Computed values

* Bi1 Br6 In1 Tl2 [R3]: r2SCAN calculated largest spacing between adjacent energy levels near the Fermi level 1.582 eV, calculated gap between the highest occupied and lowest unoccupied levels 1.582 eV
* alpha-rhombohedral boron: HSE06 calculated largest spacing between adjacent energy levels near the Fermi level 2.049 eV, calculated gap between the highest occupied and lowest unoccupied levels 2.049 eV [lab value: B (phase not stated): band gap 1.5 eV (300 K)]
* Cs1 O8 S2 V1 [P$\bar{3}$], neutral vanadium on the S site, 36-atom cell: r2SCAN calculated largest spacing between adjacent energy levels near the Fermi level 1.664 eV, calculated gap between the highest occupied and lowest unoccupied levels 0.404 eV
* pyrochlore lanthanum zirconate, Zr-site Zn, 1 in 8: PBEsol calculated largest spacing between adjacent energy levels near the Fermi level 3.479 eV, calculated gap between the highest occupied and lowest unoccupied levels 0.000 eV
* Pb2SSe [P4/nmm], neutral Se-on-S antisite, 32-atom cell: RS-DDH calculated largest spacing between adjacent energy levels near the Fermi level 0.608 eV, calculated gap between the highest occupied and lowest unoccupied levels 0.608 eV [lab value: undoped PbS0.5Se0.5 (alloy, Fm-3m): band gap 0.33 eV (300 K)]
* Ag2 Cs3 P2 Rb1 [Pm]: PBE0 calculated largest spacing between adjacent energy levels near the Fermi level 2.334 eV, calculated gap between the highest occupied and lowest unoccupied levels 2.334 eV
* γ-tellurium dioxide, O-site Br (next to 1 Te), 1 in 16: PBEsol (remark: doubtful: two programs disagree under PBEsol) calculated largest spacing between adjacent energy levels near the Fermi level 1.348 eV [lab value: undoped TeO2 (P43212): band gap 3.69 eV (powder, 295 K, diffuse reflectance)]
* Ba2UMnO6 [Fm-3m]: HISS (remark: doubtful) calculated largest spacing between adjacent energy levels near the Fermi level 2.649 eV
* Ca1 Ni1 O8 Sc4 [R3m], O-site F (next to 1 Ni and 3 Sc), 1 in 16: vdW-DF-cx (remark: doubtful) calculated largest spacing between adjacent energy levels near the Fermi level 0.422 eV
* Ag2 Ge1 Hg1 S3 Te1 [Cm]: r2SCAN calculated largest spacing between adjacent energy levels near the Fermi level 0.223 eV, calculated gap between the highest occupied and lowest unoccupied levels 0.223 eV
* Ge2 Hf1 O8 Ti1 [Cm]: HSE06 calculated largest spacing between adjacent energy levels near the Fermi level 4.602 eV, calculated gap between the highest occupied and lowest unoccupied levels 4.602 eV
* B3 P2 Sb1 [P3m1], neutral B on the P site (site 4 of 4), 48-atom cell: HSE06 calculated largest spacing between adjacent energy levels near the Fermi level 0.696 eV, calculated gap between the highest occupied and lowest unoccupied levels 0.000 eV
* R-niobium pentoxide [C2/m], O-site Se (next to 3 Nb), 1 in 30: HSE06 calculated largest spacing between adjacent energy levels near the Fermi level 2.929 eV, calculated gap between the highest occupied and lowest unoccupied levels 2.929 eV [lab value: Nb2O5 (phase not stated): band gap 3.4 eV (n-type)]
* Cu2CdSnSe3Te [Cm]: CAM-B3LYP (remark: doubtful) calculated largest spacing between adjacent energy levels near the Fermi level 3.016 eV
* sillimanite (Al$_{2}$SiO$_{5}$) [Pnma], Al-site Li (4-fold site), 1 in 8: HSE06 calculated largest spacing between adjacent energy levels near the Fermi level 4.506 eV, calculated gap between the highest occupied and lowest unoccupied levels 1.867 eV, net spin magnetization integrated over the cell 2 μ_B, maximum local spin moment 0.801 μ_B [lab value: undoped Al2SiO5 (Pnma): band gap 9.1 eV (single crystal, XPS valence edge plus core-level electron energy loss onset)]
* Ba2 Cl1 N1 [R$\bar{3}$m], Cl-site I, 1 in 7: rMGGAC calculated largest spacing between adjacent energy levels near the Fermi level 1.407 eV, calculated gap between the highest occupied and lowest unoccupied levels 1.407 eV